First-principles data

defect chalcopyrite cadmium aluminum selenide (I$\bar{4}$, No. 82)
functional: r2SCAN
formation energy: -0.98 eV per atom

Rh$_2$In$_2$Sb (P2$_1$/m, No. 11)
functional: r2SCAN
volume: 19.4 Å³ per atom

Co2NiSn3 (P6/mmm)
functional: r2SCAN
density: 8.62 g/cm³
energy above competing phases: 55 meV/atom
cohesive energy: 3.96 eV/atom
states at Fermi level: 0.55 per eV per atom

BeThSiO5 (P21/c)
functional: r2SCAN
density: 6.22 g/cm³
energy above competing phases: 33 meV/atom
cohesive energy: 7.01 eV/atom

InNHF (Pca2$_1$, No. 29)
functional: HSE06+D3
formation energy: -1.02 eV per atom

Zn$_3$Si$_8$N$_{10}$ (P2$_1$/m, No. 11)
functional: r2SCAN
density: 3.46 g/cm³
energy above competing phases: 226 meV/atom
cohesive energy: 5.11 eV/atom

Bi$_2$CdO$_4$ (P4$_2$/mbc, No. 135)
functional: r2SCAN+rVV10
density: 7.88 g/cm³
cohesive energy: 3.83 eV/atom

Sr$_3$MnFeO$_6$ (Cmcm, No. 63)
functional: r2SCAN+U
density: 5.18 g/cm³
energy above competing phases: 14 meV/atom

VRhGa2 (Pmmn)
functional: r2SCAN
density: 8.69 g/cm³
cohesive energy: 4.41 eV/atom
states at Fermi level: 0.488 per eV per atom

ScHfZn$_4$ (F$\bar{4}$3m, No. 216)
functional: r2SCAN
largest atomic moment: 0.52 μB
magnetisation: 0.21 T
size of the spin polarisation at Fermi level: 38 %
lead of parallel spins over the best other order: 25 meV per magnetic atom

Zr2Pt2N (P-3m1), (01-11) surface
functional: r2SCAN
work function: 3.46 eV

Li$_2$MgHfO$_4$ (P$\bar{4}$m2, No. 115)
functional: an optimally tuned hybrid (PBE-based, with a spin-orbit correction)
computed excess of the least direct gap over the band gap, by the optimally tuned hybrid: 0.25 eV

LiSr$_2$BiSe (P4/nmm, No. 129)
functional: r2SCAN
net magnetic moment: 0.00 μB per atom

Ti2Ta3Ni13Te2 (P-4m2), (001) surface
functional: RPBE
adsorption energy of H by RPBE: -0.19 eV
adsorption energy of S by RPBE: 1.63 eV
adsorption energy of H less that of S by RPBE: -1.82 eV

NaCrGe$_2$O$_6$ (C2/c, No. 15)
functional: r2SCAN+U
density: 4.59 g/cm³
energy above competing phases: -6 meV/atom

Be2Si2C3 (P-4m2)
functional: G₀W₀@r2SCAN
computed least direct gap by G0W0 with spin-orbit coupling: 1.54 eV
computed excess of the least direct gap over the band gap by G0W0 with spin-orbit coupling: 0.05 eV

K$_2$Sc$_6$Te$_9$ (P$\bar{3}$1m, No. 162), (2$\bar{1}$$\bar{1}$2) surface
functional: r2SCAN+rVV10
surface energy: 0.43 J/m²

Sc$_4$ZrNb$_3$Al$_6$ (P6mm, No. 183), (10$\bar{1}$3) surface
functional: r2SCAN
surface energy: 1.94 J/m²

Sc$_5$As$_4$S$_2$ (C2/m, No. 12)
functional: r2SCAN
net magnetic moment: 0.00 μB per atom

Zr$_3$Ta$_2$AlC (Fd$\bar{3}$m, No. 227)
functional: PBEsol
shear modulus: 56 GPa
Young's modulus: 150 GPa

LiScZr15O31 (P1)
functional: r2SCAN
formation energy: -3.62 eV per atom

Ba$_3$Ge$_4$Te (R3c, No. 161)
functional: r2SCAN+rVV10
density: 4.98 g/cm³
energy above competing phases: 86 meV/atom
cohesive energy: 4.10 eV/atom

Li$_4$MoO$_5$ (I4, No. 79)
functional: r2SCAN+U
volume: 8.9 Å³ per atom
experiment: Li4MoO5 (P-1): volume 8.91 Å³/atom (diffraction)

bismuth(III) selenide (P$\bar{3}$c1, No. 165), (0001) surface
functional: r2SCAN+rVV10
ionization potential: 6.02 eV

RaNbO$_3$ (P6$_3$/mmc, No. 194), (11$\bar{2}$6) surface
functional: r2SCAN+rVV10
surface energy: 1.46 J/m²

Mg8ThSi7F48 (R-3)
functional: HSE06
computed band gap: 9.81 eV

AgZn6AlTe2S6 (Cm)
functional: HSE06
computed band gap with spin-orbit coupling: 2.28 eV

MgNi$_7$Hf$_4$O$_{16}$ (R$\bar{3}$m, No. 166)
functional: HSE06
remark: the magnetic order is undecided
largest atomic moment: 1.72 μB
magnetisation: 0.52 T
lead of parallel spins over the best other order: 0.0 meV per magnetic atom

W$_{14}$O$_{41}$(O$_2$) (P$\bar{1}$, No. 2)
functional: r2SCAN
shear modulus: 54 GPa
Young's modulus: 143 GPa

CaCu$_2$O$_4$ (Fmmm, No. 69)
functional: r2SCAN
computed band gap: 0.56 eV

BaMgO$_2$ (Cmcm, No. 63)
functional: HSE06
computed least direct gap: 4.81 eV

HfZr11Si6 (Fmm2)
functional: r2SCAN
formation energy: -0.82 eV per atom